Crystal & Space group & System & observed & Theory & Remark & Result \\
\hline
half-Heusler LaPtBi & - & - & a = 6.83 Å & DFT-PBE & - & calculated density 10.66 g/cm³; ⟨d_NN⟩ 3.017 angstrom; lattice parameter a 6.968 angstrom; average La-site bond length (4 nearest neighbors) 3.017 angstrom \\
Ba3TaTi2O9 & No. 123 & -1.5% uniaxial strain along [110] & - & MACE-MPA-0 (machine-learned potential) & - & cell volume per atom 13.6 Å³ per atom \\
Cu4In3GaO8 & No. 10 & - & - & r²SCAN+D3(BJ) & doubtful: it includes the strain energy of another functional's geometry & E_form -1.37 eV per atom \\
Ge3Si3N8 & No. 44 & -1.5% biaxial strain in the (001) plane & - & PET-MAD-S 1.6 (machine-learned potential) & - & cell volume per atom 8.9 Å³ per atom \\
LaBi3O8 & No. 8 & - & - & DFT (r2SCAN) & - & average electron effective mass 1.72 m_0 \\
NbTi3Si4 & No. 47 & - & - & DFT-PBEsol & - & cell volume per atom 14.6 Å³ per atom \\
LiAgB2C2 & No. 164 & - & - & DFT-PBE & - & lattice parameter a 2.783 angstrom; lattice constant c 7.933 angstrom; calculated density 5.007 g/cm³; ⟨d_NN⟩ 1.918 angstrom \\
Zn2TiSnO6 & No. 146 & - & - & r²SCAN0 & - & calculated smallest valence-to-conduction band gap at the same k-point 5.721 eV \\
MgCu2-type ScAl2 & - & - & formation enthalpy = -141.6 kJ/mol (reaction calorimetry) & DFT-PBE & - & E_form -0.49 eV per atom \\
Ta3W3Al2C4 & No. 164 & - & - & LAK & - & near-Fermi-level density of states (DOS, window half-width ≈ 0.4 eV) 0.449 states/eV per atom \\
Au4InBi & No. 146 & - & - & DFT-PBEsol & - & E_form -0.08 eV per atom \\
HfZrO4 & Pc & - & - & DFT (r2SCAN) & - & cell volume per atom 11.7 Å³ per atom \\